First-principles data

| Formula | Symmetry | Case | Method | Remark | Result | observed |
|---|---|---|---|---|---|---|
| Hf3SiO8 | No. 12 | - | GW (G0W0 from PBE) | - | calculated smallest direct gap 4.326 eV | - |
| GeSiO4 | No. 216 | - | DFT-PBEsol | doubtful | hole mass (harmonic mean over directions) 1.706 m_e | - |
| NaCl-type NaBr | - | - | DFT-PBE | - | volume 27 Å³/atom | volume = 26.64 Å³/atom (diffraction) |
| GeBi2Te4 | - | sheet, +2% biaxial strain in its plane | PET-OMat-S (machine-learned potential) | - | lowest optical phonon at the zone centre (negative if imaginary) -40.99 cm⁻¹ | - |
| GaAl3As4 | No. 6 | - | MACE-MPA-0+D3(BJ) (machine-learned potential) | - | volume 23 Å³/atom | - |
| rutile GeO2 | No. 136 | - | PET-OMAD-S (machine-learned potential) | - | volume 9 Å³/atom | volume = 9.23 Å³/atom (diffraction) |
| HgZnSSe | P3m1 | +0.8% biaxial strain in the (0001) plane | DFT-PBEsol | - | energy relative to the unstrained cell 0.829 meV/atom; mean in-plane stress, positive in tension 0.765 GPa | - |
| CSiO4 | No. 216 | - | SevenNet-l3i5 (machine-learned potential) | - | bulk modulus 200 GPa | - |